When intermetallic MnFeNi$_{6}$ [P4/mmm] (under biaxial strain of +2.4% in the (110) plane) is calculated with PET-OMat-S (machine-learned potential), the volume is 11.5 Å³ per atom. We ran B3LYP on Al$_{3}$As$_{2}$Sb [I$\bar{4}$m2] and found that its calculated smallest direct gap is 2.453 eV. When Ge$_{3}$Si [Pmn2$_{1}$] is calculated with GFN1-xTB (tight binding), the volume is 23.7 Å³ per atom. We ran PET-MAD-S 1.6 (machine-learned potential) on GeN$_{8}$Si$_{5}$ [Pm] (+3% uniaxial deformation along [010]) and found that its energy relative to the unstrained cell is 13.38 meV/atom and its uniaxial stress, positive in tension is 13.10 GPa. When MgZn [P-6m2] (+1.5% biaxial strain in the (0001) plane) is calculated with r2SCAN, the density of states within about 0.2 eV of the Fermi level is 0.289 states/eV per atom, the mean Fermi velocity is 11.44 10⁵ m/s, the energy relative to the unstrained cell is 2.496 meV/atom and the mean in-plane stress, positive in tension is 1.394 GPa. When the zirconium titanium oxide ZrTiO$_{4}$ [P2$_{1}$2$_{1}$2] is calculated with PBE, the formation energy is -3.21 eV per atom. Experimentally, ZrTiO4 (orthorhombic alpha-PbO2 type, disordered, Pbcn) has a formation enthalpy of -2015 kJ/mol (powder, 298 K, oxide-melt solution calorimetry with tabulated oxide enthalpies). We ran r2SCAN on RuCo3NiSi10 [Imm2] (+2% biaxial strain in the (001) plane) and found that its density of states within about 0.4 eV of the Fermi level is 0.342 states/eV per atom and its mean in-plane stress, positive in tension is 4.725 GPa. We ran PBE+D3(BJ) on AlB$_{7}$N$_{8}$ [Cmm2] and found that its hole mass (harmonic mean over directions) is 1.691 m_e.